First-principles data

formula, space group, system, measured, theory, remark, conduction-band effective mass [m_e]
Pt3Cs2S2Se2, No. 42, -1.5% uniaxial strain along [100], -, DFT (LDA), doubtful, 0.95
In4Se3S, P-6m2, -, -, DFT-r2SCAN, -, 0.13
Ga2AlN3, P3m1, +1% biaxial strain in the (0001) plane, -, DFT-r2SCAN, -, 0.21
Al3Ga4InN8, No. 8, +3% uniaxial strain along [001], -, DFT-r2SCAN, -, 0.20
GaInN2, No. 156, +1.2% biaxial strain in the (0001) plane, -, DFT-PBEsol, doubtful: the gap is so narrow that the bands may be inverted, 0.04
Sn3ZrS8, No. 166, +1.5% biaxial strain in the (0001) plane, -, DFT-PBE, -, 0.17
CsLaMoO5, P4/nmm, at 3 GPa, -, DFT-PBEsol, doubtful, 6.51
GaInZn3O6, No. 160, -, GaInZn3O6 (R-3m): electron mass = 0.2 m_e (Seebeck coefficient against carrier density), DFT (LDA), -, 0.11
CrF3 (chromic fluoride), No. 167, -, -, DFT-PBE, doubtful, 2.75
Sn8S2Se5Te, Pm, -, -, DFT-PBE, -, 0.19
Ti2CaBaO6, No. 38, -, -, DFT-PBE, -, 0.80
MnNaAs, No. 129, "+2.4% biaxial strain in the (110) plane, other dimensions held", -, DFT (LDA), doubtful: the gap is so narrow that the bands may be inverted, 1.39